First-principles data

compound; symmetry; case; method; result; experiment
4H-carborundum; -; (0001)-plane biaxial strain: -1%; PBE; "frequency of the lowest Γ-point optical mode (negative values denote imaginary frequencies) 190.7 cm-1; one-third of the trace of the high-frequency dielectric tensor 7.087"; unstrained SiC (4-layer polytype, P63mc): electronic permittivity = 6.78 (along c, fit to measured refractive indices)
InGa2Sb3; Imm2; under 1 GPa; PBEsol; bulk modulus 53 GPa; -
MnTe; P63/mmc; at 4 GPa; PBEsol; magnetic moment per atom 0.00 μB/atom; -
ordered Hf0.5Ti0.5Si2; F222; under 2.5 GPa; PBE; "maximum distance from Ti to its first-shell neighbors 2.885 angstrom; volumetric strain -1.726 %"; -